DFT results

[optB88-vdW] Ru5Ta2V (space group No. 55), (100)-oriented surface, thickness t = 13.3 Å: density of states within about 0.2 eV of the Fermi level = 0.699 states/eV per atom
[PET-OMAD-S (machine-learned potential)] Cu4NbRu (space group No. 216): bulk modulus = 199 GPa
[MGGAC] AsNb3P2 (space group No. 43): calculated band gap = 0.0 eV
[DFT-PBEsol] InNi2Sc2, (100) thin film, ca. 7 Å thick, in the ordered crystal's own setting, outermost Ni sites occupied by Fe: magnetic moment = 0.4 μB per atom
[DFT-r2SCAN] AgPdY2 (space group No. 225): density of states within about 0.4 eV of the Fermi level = 0.643 states/eV per atom
[DFT-PBEsol] Ga5In3P8 (space group No. 38), Si replacing P (Si_{P}) (site 1 of 5), 1 out of 16 (remark: doubtful): substitution energy = 1.6 eV
[DFT-HSE06] AlCuZn2 (space group No. 59), (100)-oriented surface, thickness t = 6.4 Å: density of states within about 0.2 eV of the Fermi level = 0.254 states/eV per atom
[r2SCAN+SOC] GeLa2Pd2Si3 (space group No. 38) (remark: doubtful: it includes the strain energy of another functional's geometry): formation energy = -0.9 eV per atom
[HSE12s] GeSi5 (space group No. 186), neutral Ge antisite on the Si site (Ge_{Si}) (site 2 of 5), 48-atom host supercell: calculated widest gap near the Fermi level = 0.859 eV, calculated gap between filled and empty levels = 0.859 eV
[DFT-r2SCAN] GaMgNi2 (space group No. 123), (110)-oriented surface, thickness t = 4.1 Å: mean distance to the nearest neighbour = 2.496 Å, distance between the film's outermost nuclei = 2.644 Å, shortest distance between two atoms = 2.444 Å
[DFT-PBEsol] Mg2ScPd2 (space group P-3m1), Cu substituting for Mg, 1 in 12: density of states within about 0.4 eV of the Fermi level = 0.534 states/eV per atom
[DFT-r2SCAN] K2O5Ti2 (space group No. 12), (010)-oriented surface, thickness t = 5.7 Å: electron affinity = 1.6 eV
[DFT-HSE06] B3 BeTe: bulk modulus = 61 GPa; vs measured: bulk modulus 66.8 GPa (zinc blende (B3), powder, 300 K)
[MS1] BrCl5Zr2 (space group No. 38), S replacing Br (S_{Br}), 1 out of 4 (remark: doubtful: it includes the strain energy of another functional's geometry): substitution energy = -0.1 eV
[DFT-PBEsol] Y2PdGa (space group P4/mmm): density of states within about 0.2 eV of the Fermi level = 0.535 states/eV per atom, mean Fermi velocity = 4.233 10⁵ m/s, shear modulus (Hill average) = 33.35 GPa, Young's modulus (Hill average) = 88.33 GPa, elastic constant C11 = 125.2 GPa, elastic constant C12 = 62.95 GPa
[rSCAN] Ga2TeS (space group P63mc), sheet, 1 layer: calculated band gap = 1.4 eV